Computed values

| compound | space group | system | expt. | theory | remark | result |
|---|---|---|---|---|---|---|
| La3YSc4O12 | Im-3m | - | - | PBEsol | - | volume 12.9 A^3/atom |
| TiZrSr₂O₆ | P4/mbm | - | - | PBEsol | doubtful | reciprocal of the direction-averaged inverse hole effective mass 1.030 m₀ |
| Hf6ZrTaN8 | Fmm2 | +3% biaxial strain in the (100) plane | - | PBEsol | - | unit-cell parameter a 6.119 angstrom; b-axis lattice constant 11.11 angstrom; lattice parameter c 11.08 angstrom; D_calc 12.84 g/cm3; average nearest-neighbour interatomic distance 2.245 angstrom; smallest first-neighbour distance of nitrogen 2.226 angstrom |
| Al₂Cr₃Ta₅C₆ | P3m1 | +3% biaxial strain parallel to (0001) | - | PET-OMat-S (machine-learned potential) | - | energy relative to the unstrained structure 23.90 meV/atom; average in-plane normal stress (+ tensile, − compressive) 10.07 GPa |
| tetragonal silver tetraiodomercurate(II) | - | -1.2% biaxial strain parallel to (001) | Ag2HgI4 (I-4): band gap = 2.45 eV (nanostructure, diffuse reflectance) | GLLB-SC | - | calculated band gap 2.19 eV |
| Fe₄LuC₄ | P4₂/n | - | - | PBE | - | E_form 0.03 eV per atom |
| TiSiC2 | P63mc | - | - | PET-OMAD-S (machine-learned potential) | - | lowest zone-centre optic mode frequency (negative when imaginary) 105.0 1/cm |
| Sn₂LaKO₆ | I-42m | -2.25% biaxial strain parallel to (001), zero out-of-plane strain | - | PBEsol | doubtful | reciprocal of the direction-averaged inverse hole effective mass 1.401 m₀ |
| CaTi2GeO6 | Fm-3m | - | - | SevenNet-l3i5 (machine-learned potential) | - | volume 11.7 A^3/atom |
| Fe3V2CrO8 | R-3m | - | - | PBE+U | - | largest on-site spin moment 3.710 μ_B |
| CuPdCo | P-3m1 | - | - | EAM (force field) | - | bulk modulus B_0 154 GPa |
| W3Mo5N8 | P-6m2 | at 2 GPa | - | PBEsol | - | density of states within about 0.4 eV of the Fermi energy 0.382 states/eV per atom |